Simulation summary

When MgZnO2 in P3m1 (+0.5% biaxial strain in the (0001) plane) is calculated with optB88-vdW, the lowest optical phonon at the zone centre (negative if imaginary) is 144.4 cm⁻¹.
When In2GaAs3 in Imm2 (+1% biaxial strain in the (001) plane) is calculated with PBE+D3(BJ), the volume is 26.8 Å³/atom.
We ran MACE-MPA-0 (machine-learned potential) on ZnP4 in P4_12_12, No. 92 (-2.4% strain applied along the [100] axis) and found that its volume is 18.2 Å³/atom.
We ran HSE06 on CdZrCSe in P3m1 (+2% uniaxial strain along [0001], other dimensions held) and found that its calculated band gap is 1.54 eV.
We ran MACE-MPA-0 (machine-learned potential) on ordered RuGe0.75Sn0.25 in R3, No. 146 (+2.4% isotropic strain within the (0001) plane) and found that its volume is 15.9 Å³/atom.
We ran PET-MAD-S 1.6 (machine-learned potential) on Au2In in Amm2, No. 38 (+1.5% isotropic strain within the (001) plane) and found that its volume is 19.7 Å³/atom.
We ran LDA on a 2D sheet of MnPS3 (lattice fixed to that of MnPSe3) and found that its ionization potential is 5.44 eV.
When IrRhCo2 in R-3m, No. 166 is calculated with MACE-MPA-0 (machine-learned potential), the shear modulus (Hill average) is 137.5 GPa, the Young's modulus (Hill average) is 348.3 GPa, the elastic constant C11 is 502.7 GPa, the elastic constant C12 is 183.3 GPa, the elastic constant C13 is 121.3 GPa and the elastic constant C33 is 407.5 GPa.
We ran PBEsol on D022 VNi3 (at a pressure of 16 GPa) and found that its density of states within about 0.2 eV of the Fermi level is 0.637 states/eV per atom and its mean Fermi velocity is 2.809 10⁵ m/s.
We ran rev-vdW-DF2 on HgTe in P3221 (at 2 GPa) and found that its calculated smallest direct gap is 0.587 eV. As measured, HgTe (F-43m) at ambient pressure has a band gap of 0.0 eV (300 K).
When Cr2Ge2O7 in C2/m, No. 12 is calculated with PBE+U, the magnetic moment is 0.00 μB/atom.
We ran PBEsol on RuRhAl in P3m1, No. 156 and found that its density is 9.447 g/cm³, its mean distance to the nearest neighbour is 2.588 Å, its lattice constant a is 2.736 Å, its lattice constant c is 6.262 Å and its mean distance from the Ru site to its 12 nearest neighbours is 2.687 Å.
We ran PET-OMat-S+D3(BJ) (machine-learned potential) on ZrSn3S8 in R-3m, No. 166 (+0.75% isotropic strain within the (0001) plane) (remark: without LO-TO splitting) and found that its highest zone-center phonon is 320 cm-1.
We ran PBEsol on a 2D sheet of GeSe (in-plane strain: +1.5%, biaxial) and found that its lowest optical phonon at the zone centre (negative if imaginary) is 70.81 cm⁻¹.
We ran PBEsol on RuCoNi2Si8 in Cm and found that its volume is 13.2 Å³/atom.
We ran PBEsol on Cd2AsI in P-6m2, No. 187 (at a pressure of 2 GPa) and found that its volume is 25.1 Å³/atom.
We ran AM05 on TlGaPAs in Pmm2 (+1.5% biaxial strain in the (001) plane) and found that its energy relative to the unstrained cell is 3.061 meV/atom and its mean in-plane stress, positive in tension is 1.259 GPa.
When CuP2BiSe6 in P-31c, No. 163 (-0.75% strain applied along the [11-20] axis) is calculated with PBE+D3(BJ), the volume is 23.8 Å³/atom. In experiments on unstrained CuP2BiSe6 (P-31c), the volume is 24.57 Å³/atom (293 K, diffraction).
When Na2Li2OS in R-3m is calculated with MACE-MPA-0 (machine-learned potential), the lowest optical phonon at the zone centre (negative if imaginary) is -211.6 cm⁻¹.
We ran PBE on Au3Cd in Pm-3m, No. 221 and found that its lowest optical phonon at the zone centre (negative if imaginary) is 64.62 cm⁻¹.
When InGaNAs in P3m1, No. 156 (-0.5% isotropic strain within the (11-20) plane) is calculated with PBEsol, the volume is 18.7 Å³/atom.
We ran MS2 on ZrMoS5 in Pm, No. 6 and found that its density of states within about 0.2 eV of the Fermi level is 0.331 states/eV per atom.
When TiSiC2 in P3m1, No. 156 is calculated with LDA, the hole mass (harmonic mean over directions) is 0.379 m_e.
When a 2D sheet of Zr2VWSe8 (in-plane strain: +1.2%, biaxial) is calculated with PBE (remark: not the ground state), the density of states within about 0.2 eV of the Fermi level is 0.589 states/eV per atom and the spin polarisation near the Fermi level is 37.95 %.
We ran SevenNet-l3i5 (machine-learned potential) on TiMoCo4 in P-6m2, No. 187 and found that its bulk modulus is 208 GPa.
We ran PBE on wurtzite CuCl and found that its volume is 20.0 Å³/atom. In the lab, it shows a volume of 21.25 Å³/atom (diffraction).
When Nb4AlC3 in P6_3/mmc, No. 194 (+1.5% [1-100] uniaxial strain, lateral dimensions fixed) is calculated with r²SCAN, the density of states within about 0.4 eV of the Fermi level is 0.280 states/eV per atom.
We ran SCAN on Ti3Mn3Sn2 in P-6m2, No. 187 (remark: doubtful) and found that its density of states within about 0.2 eV of the Fermi level is 0.700 states/eV per atom, its spin polarisation near the Fermi level is -53.28 % and its largest spin moment on one atom is 3.494 μB.
We ran PET-OMAD-S (machine-learned potential) on ordered Rb0.5K0.5Br0.5I0.5 in P4/mmm, No. 123 (+2.4% isotropic strain within the (001) plane) and found that its volume is 43.7 Å³/atom.
We ran MACE-MPA-0 (machine-learned potential) on LaTiSi in I4_1md, No. 109 and found that its bulk modulus is 72 GPa.
We ran PBE on Sr3AsBi in Pm-3m, No. 221 (at a pressure of 1.5 GPa) and found that its volume is 38.8 Å³/atom.
We ran r2SCAN+rVV10 on HfCoSi in F-43m, No. 216 and found that its calculated band gap is 0.00 eV.